Simulation summary

C₄H₅BrN₂O (space group P1̄), -3% biaxial strain in the (001) plane by HSE06+D3 -> volume 11.0 Å³/atom; vs experiment: unstrained C4H5BrN2O (P-1): volume 11.53 Å³/atom (293 K, diffraction)